hexagonal La3CuGeS7 (space group P63) by GGA-PBEsol => enthalpy of formation -1.6 eV atom⁻¹
tetragonal LuCuSb2 (space group P4/nmm) by r²SCAN+SOC => enthalpy of formation -0.6 eV atom⁻¹
monoclinic C7H5F2NO (space group P21), P = 4 GPa by HSE06+D3(BJ) => calculated lowest direct band-gap energy E_dir 4.683 eV
IrSn4 (space group Ccce), -3.6% biaxial strain in the (010) plane by r²SCAN => average volume per atom 22 Å3/atom; vs measured: unstrained IrSn4 (I41/acd): volume 22.66 Å³/atom (diffraction)
tetragonal TiPt2Al (space group P4/mmm), biaxially strained by -3% in the (001) plane, cell otherwise fixed by HSE => calculated VBM–CBM gap 0.0 eV
rhombohedral Ag3InSnBi (space group R3), +1.5% shear, axes [0001] and [1-100] by r²SCAN => density of states N(E) averaged over approximately EF ± 0.2 eV 0.346 states/eV per atom
trigonal MgLaNi2In2 (space group P-3m1) by MACE-MPA-0 (machine-learned potential) => G_VRH 27.33 GPa, VRH Young's modulus 71.83 GPa, elastic constant C11 117.7 GPa, elastic constant C12 70.45 GPa, elastic constant C13 34.90 GPa, elastic constant C33 85.21 GPa
orthorhombic ordered SrS0.25Se0.75 (space group Cmmm) by r²SCAN => crystal density 4.270 g cm⁻³, ⟨dNN⟩ 3.094 Å, cell length a 8.801 Å, b 12.44 Å, c-axis length 4.399 Å, average distance from the Sr site to its 6 nearest neighbors 3.111 Å